Simulation summary

Compound & Symmetry & Case & Functional & Volume per atom [Å³/atom] & measured \\
\hline
Ge3 Pb2 Si1 & Cm & - & DFT-PBEsol & 27.7 & - \\
Ga2InAlP4 & P3m1 & P3m1 order with 20% unlike pairs & DFT-PBEsol & 21.4 & - \\
rocksalt InN & Fm-3m & - & revPBE & 13.5 & InN (P63mc): volume 15.39 Å³/atom (diffraction) \\
Nb1 O4 Ti1 & Cmmm & uniaxial strain ε = -2.25% along [100] & DFT (r2SCAN) & 10.9 & - \\
Co1 Ge2 Ni1 & Pmc2₁ & - & CHGNet 0.3.0 (machine-learned potential) & 13.4 & - \\
Al2 In1 N4 Sc1 & I-4 & uniaxial strain ε = -1.2% along [001] & DFT-PBEsol & 12.4 & - \\
NbMoS4 & P-6m2 & at 0.5 GPa & GFN1-xTB (tight binding) & 16.9 & - \\
Ir1 Pd1 Si4 & R-3m & pressurized to 2 GPa & DFT-PBEsol & 15.3 & - \\